Computed values

According to DFT (PBEsol), GdPb3 (R-3m) has a cell volume per atom of 27.9 A^3/atom. Experiment gives GdPb3 (Pm-3m) a volume of 28.13 Å³/atom (diffraction).
According to BEEF-vdW, ordered MoS0.5Se1.5 (C2/m) has a cell volume per atom of 21.6 A^3/atom.
At the HISS+SOC level, Rb3Sc2AlSb3H3 (R3) shows a cell volume per atom of 30.0 A^3/atom.
According to DFT (PBEsol), ZnAt2 (I-42d) has a cell volume per atom of 38.9 A^3/atom.
According to DFT (r2SCAN), CsVTe2 (C2/c) has a cell volume per atom of 41.5 A^3/atom.
At the hybrid DFT (HSE06) level, Pb3Si5 (Cm) shows a cell volume per atom of 26.6 A^3/atom.
At the EAM (force field) level, FeAu2Cu (P4/mmm) shows a cell volume per atom of 14.3 A^3/atom.
At the DFT (PBEsol) level, W2Ga (Fmmm) shows a cell volume per atom of 15.2 A^3/atom.